Computed values

* Al3Ge (P63/mmc): DFT-r2SCAN enthalpy of formation 0.18 eV atom⁻¹
* AgTe (Pnma): MACE-MPA-0 (machine-learned potential) volume 27.6 Å³/atom [experiment: volume 25.74 Å³/atom (diffraction)]
* collapsed tetragonal Ca122, -2.4% biaxial strain in the (110) plane, other dimensions held: DFT-PBEsol lowest Γ-point phonon frequency excluding acoustic modes (imaginary reported as negative) 162.4 cm^-1
* Sn2GeSiO8 (I-4): SevenNet-l3i5+D3(BJ) (machine-learned potential) enthalpy of formation -1.87 eV atom⁻¹
* Cd2ZnSe3 (P3m1), +0.75% biaxial strain in the (11-20) plane: DFT-PBEsol volume 26.4 Å³/atom
* IrMoSe4, sheet: DFT-PBEsol magnetic moment per atom 0.17 μB/atom
* TiTaNbAl9 (Fmm2): PET-OMat-S (machine-learned potential) enthalpy of formation -0.38 eV atom⁻¹
* YCuOS (Pmm2), at 5 GPa: MACE-MPA-0 (machine-learned potential) volume 16.3 Å³/atom